GLLB-SC predicts that CLYC (Cs₂LiYCl₆) has a CBM effective mass of 1.39 mₑ.
TPSS gives Sn2GeGa5 (P3m1) an electronic density of states near the Fermi level (within about 0.2 eV) of 0.431 states/eV per atom.
MACE-MPA-0 (machine-learned potential) gives Re₃MoO₁₂ (No. 229) an atomic volume of 13.8 Å^3/atom.
DFT-PBE predicts that MgCd (No. 156) (ε_biax = +4.5% in the (0001) plane, all other strains zero) has a theoretical bandgap of 0.00 eV.
SevenNet-l3i5 (machine-learned potential) predicts that AuCuPtSn (No. 216) has an elastic modulus C11 of 92.98 GPa, an elastic modulus C12 of 126.2 GPa and an elastic modulus C44 of 13.19 GPa.
DFT-PBE predicts that Sb₄Si₃O₁₂ (No. 220) has a formation energy from the elements of -2.03 eV/atom.
PET-MAD-S 1.6 (machine-learned potential) predicts that In₂GaAlSb₄ (No. 156) (biaxially strained by -1.2% in the (0001) plane) has an atomic volume of 31.5 Å^3/atom.
rev-vdW-DF2 gives 1T-PtS₂ (No. 164) an atomic volume of 18.1 Å^3/atom. As measured, it has a volume of 18.26 Å³/atom (diffraction).